La5Bi3Br (P63/mcm): theory against experiment

Volume. Calculations give 31.89 Å³/atom with r2SCAN meta-GGA, 31.96 Å³/atom with GGA-PBE and 31.33 Å³/atom with r²SCAN+rVV10. Measurements give 31.03 Å³/atom (diffraction).